Computed values

formula	space group	case	method	remark	result	lab value
K6NCl3	Fm-3m, cubic	-	r²SCANh	-	calculated minimum direct band gap 0.561 eV	-
InGaN2	Pmc2_1, orthorhombic	uniaxial strain ∥ [010]: -0.75%	HSE06@PBE	-	calculated band gap Eg 1.61 eV	In0.5Ga0.5N (alloy, wurtzite, P63mc): band gap 1.75 eV (film, 295 K, optical absorption)
Sn3SiO8	Cmmm, orthorhombic	(100) biaxial strain, ε = +2%	BLYP	-	effective mass of electrons 0.19 m_e	-
AlBN2	P3m1, trigonal	(0001) biaxial strain, ε = -1.2%	LAK	-	energy difference ΔE with respect to the unstrained lattice 4.614 meV atom⁻¹; ⟨σ∥⟩ (tension positive) -7.326 GPa	-
L12 Fe3Pd	-	alternating spin-up and spin-down (111) planes	PBE	-	electronic density of states near the Fermi level (within about 0.4 eV) 1.611 states/eV per atom; highest spin moment of any atom 2.426 μ_B; ΔE relative to the FM-initialized calculation 187.2 meV per Fe atom	-
KLaTi2O6	Cm, monoclinic	-	PBE0	-	calculated band gap Eg 4.29 eV	-
Cd6S5Se	P3m1, trigonal	(10-10) biaxial strain, ε = +1.6%	PBEsol	-	effective mass of electrons 0.10 m_e	-
ZrTa3Si4	Pmm2	-	r2SCAN	-	electronic density of states near the Fermi level (within about 0.2 eV) 0.392 states/eV per atom	-
PbSi3CGe3	Pmm2, orthorhombic	-	LAK	-	electronic density of states near the Fermi level (within about 0.2 eV) 0.184 states/eV per atom	-
InTe	R3m, rhombohedral	-	PW91	-	calculated minimum direct band gap 0.301 eV	InTe (tetragonal TlSe-type, I4/mcm): band gap 0.4 eV (77 K, scanning tunnelling spectroscopy)
In2Ga3N5	R3m	+2% biaxial strain in the (0001) plane, other dimensions held	SevenNet-l3i5+D3(BJ) (machine-learned potential)	-	energy difference ΔE with respect to the unstrained lattice 11.68 meV atom⁻¹; ⟨σ∥⟩ (tension positive) 6.810 GPa	-
NbWAl10	P312, trigonal	-	MACE-MPA-0 (machine-learned potential)	-	volume per atom 15.4 Å³/atom	-
vacancy-ordered double perovskite Rb2SeBr6	-	-	LDA	doubtful: it includes the strain energy of another functional's geometry	E_f -1.23 eV atom⁻¹	-
Li5BiO	F-43m	at 4 GPa	r²SCAN+D4	-	effective mass of electrons 0.11 m_e	-
rock-salt GaN	-	-	PET-OMAD-S (machine-learned potential)	-	bulk elastic modulus 247 GPa	bulk modulus 208 GPa (NaCl type, bulk material, high-pressure phase, high-pressure X-ray diffraction)
Ti3B2Si	P6_3/mmc, hexagonal	(0001) in-plane biaxial strain of +1.6%, no out-of-plane cell relaxation	PBE	-	electronic density of states near the Fermi level (within about 0.4 eV) 0.610 states/eV per atom; energy difference ΔE with respect to the unstrained lattice 5.330 meV atom⁻¹; ⟨σ∥⟩ (tension positive) 4.878 GPa	-